Calculated properties

compound	symmetry	system	functional	remark	result	observed
alpha-CdSO4	-	-	DFT (r2SCAN)	-	computed smallest valence-to-conduction band gap at the same k-point 4.305 eV	-
Ga2AlBAs4	P3m1	(11-20) surface, 5.8 Å film	DFT (PBEsol)	-	average nearest-neighbor distance ⟨dNN⟩ 2.287 Å; film thickness measured between the outermost atomic centers 4.523 Å; minimum atomic pair distance r_min 2.011 Å	-
GaIn3N4	P-43m	neutral In vacancy, 32-atom cell	DFT (PBEsol)	-	computed energy gap between occupied and unoccupied states 0.000 eV	-
As2Te3	C2/m	two-dimensional (2D) nanosheet, 2-layer	r2SCAN+D3(BJ)	-	electron affinity χ 4.21 eV	-
TaNi3	Pmmn	(100) surface, 8.4 Å film	SevenNet-l3i5 (machine-learned potential)	-	surface energy per unit area 1.60 J/m²	-
Sr4As2O	I4/mmm	-	DFT (PBEsol)	-	cell volume per atom 26.9 Å^3/atom	-
marcasite FeTe2(010) surface	-	18.5 Å thick layer	DFT (PBE)	doubtful: it includes the strain energy of another functional's geometry	surface energy per unit area 0.88 J/m²	-
GeS	-	Te substituting for S in a sheet, 1 in 16	DFT-LDA	-	electron affinity χ 3.54 eV	-
V2O2ClBr	Pmm2	-	PBE+D3(BJ)	-	D(EF) 0.813 states/eV per atom; electron spin polarization in an energy window around EF 100 %; highest spin magnetic moment among all atomic sites 1.905 Bohr magnetons	-
GaP	C2/m	-	PET-OMAD-S (machine-learned potential)	-	cell volume per atom 20.1 Å^3/atom	GaP (F-43m): volume 20.24 Å³/atom (diffraction)
Ca2Pd2Ge(100) surface	Fdd2	9.9 Å thick layer	DFT (PBE)	-	computed bandgap 0.00 eV	-
CaF2	Pnma	(010) surface, 7.3 Å film	DFT (PBEsol)	-	ionization potential (IP) 7.84 eV	CaF2 (Fm-3m): ionisation energy 11.96 eV (printed as work function, Fermi energy plus half the gap)
SiO2(100) surface	P2_1	4.4 Å thick layer	non-SCC DFTB (tight binding)	-	surface energy per unit area 0.71 J/m²	SiO2 (phase not stated): mean surface energy 0.287 J/m²
HgZnSeTe	R3m	In substitutional on Hg (InHg), site fraction 1/7	TPSS	-	computed energy gap between occupied and unoccupied states 0.000 eV	-
CdI2-type HfSe2	-	two-dimensional (2D) nanosheet, 2-layer	PBE+D3(BJ)	-	ionization potential (IP) 5.44 eV	-
K2O6BrCl	R3m	-	DFT (r2SCAN)	doubtful: two programs disagree under PBEsol	harmonic average of the effective mass of holes over crystal directions 2.040 mₑ	-
3R-MoSe2	R3m	-	HSE06@PBE	-	computed bandgap 1.15 eV	MoSe2 (3-layer polytype, R3m): optical gap 1.4 eV (nanostructure, 2 layers, 4 K, photoluminescence)
Ni3Cu2Al5	P4/mmm	-	DFT (PBE)	-	enthalpy of formation -0.48 eV atom⁻¹	-
cubic diamond (C)	-	(111) face, hydrogen-terminated film, 16.5 Å thick	DFT (r2SCAN)	-	ionization potential (IP) 3.46 eV	-
ScIn2GaO6	R3	-	DFT-LDA	-	computed bandgap 2.29 eV	-
Ba2PdO3	Immm	F substituting for O (next to 1 Pd), 1 in 15	DFT (PBEsol)	-	substitutional energy -1.47 eV	-
Nb3WS5Te3	Cm	-	r2SCAN+D3(BJ)	doubtful: it includes the strain energy of another functional's geometry	enthalpy of formation -0.89 eV atom⁻¹	-
FeB2	Pnma	-	LAK	-	computed smallest valence-to-conduction band gap at the same k-point 0.867 eV	-
TiCr2Si6(001) surface	C222	19.0 Å thick layer	DFT-LDA	doubtful	workfunction 4.66 eV	-